At the PBEsol+U level, Pb2HfSnO6 [No. 123] shows a theoretical electronic band gap of 2.32 eV.

At the PBE level, TiO2-II [No. 60] (under biaxial strain of +1% in the (010) plane) shows a theoretical electronic band gap of 2.47 eV. In the lab, TiO2 (Pbcn) shows a band gap of 3.18 eV (powder, nanostructure, valence-loss EELS and UV-VIS diffuse reflectance).

According to PBEsol, K3Mo2O7Br [No. 194] has a theoretical electronic band gap of 3.12 eV.

At the LDA level, LiBeAs [P4/nmm] (+2% uniaxial strain along [100]) shows a theoretical electronic band gap of 0.79 eV.

At the PBE level, PbSi3C2Ge2 [No. 156] (external pressure of 12 GPa) shows a theoretical electronic band gap of 0.00 eV.

At the revPBE level, CoAg [No. 164] shows a theoretical electronic band gap of 0.00 eV.

At the r2SCAN level, Pb3Si5 [No. 38] shows a theoretical electronic band gap of 0.00 eV.

According to HSEsol, Pb3Sn2ZnSe6 [No. 99] has a theoretical electronic band gap of 0.46 eV.

At the LDA level, GeSiO4 [No. 65] (uniaxial strain ε = +2.4% along [100]) shows a theoretical electronic band gap of 2.53 eV.

At the HSE03 level, CsCuSe2 [No. 63] shows a theoretical electronic band gap of 1.12 eV.

At the HSE06@PBE level, KSr2AsI2 [No. 187] (in the unit cell of RbSr2AsI2) shows a theoretical electronic band gap of 1.57 eV.

According to rSCAN, AgAsO2 [No. 5] (uniaxial strain ε = +1% along [001]) has a theoretical electronic band gap of 2.57 eV.

According to revPBE, InGaAs2 [Aem2] (-1% uniaxial strain along [001]) has a theoretical electronic band gap of 0.00 eV. Experimentally, unstrained Ga0.5In0.5As (alloy, F-43m) has a band gap of 0.75 eV.

According to PBE, Zr2GeSiO8 [Pm] has a theoretical electronic band gap of 2.23 eV.

According to r2SCAN, In3AsSb2 [No. 119] has a theoretical electronic band gap of 0.00 eV.

At the GW (G₀W₀@PBE) level, SiSn [P63mc] shows a theoretical electronic band gap of 0.60 eV.

At the HSE06@PBE level, a sheet of BiSbTe3 shows a theoretical electronic band gap of 1.19 eV.

According to PBEsol, In2SbAlAs4 [No. 156] has a theoretical electronic band gap of 0.00 eV.

At the MS2 level, ZrNbO4 [No. 18] (in the unit cell of ZrTiO4) (remark: doubtful: a missing or small moment may come from starting with too little spin, or none) shows a theoretical electronic band gap of 0.00 eV.

According to PBE, SrPbZrTiO6 [No. 25] has a theoretical electronic band gap of 2.26 eV.

At the PBE+D3(BJ) level, MgZnO2 [No. 8] shows a theoretical electronic band gap of 1.87 eV. In the lab, Mg0.5Zn0.5O (alloy) shows a band gap of 4.5 eV (film).

According to HSE06, a 2D form of AlGa2Sb3Se9 has a theoretical electronic band gap of 1.02 eV.

According to LDA, TaMnRuAl [No. 216] (under biaxial strain of -1.5% in the (001) plane, other dimensions fixed) has a theoretical electronic band gap of 0.00 eV.

At the r2SCAN level, PbCdSeTe [No. 160] (external pressure of 2 GPa) shows a theoretical electronic band gap of 0.20 eV.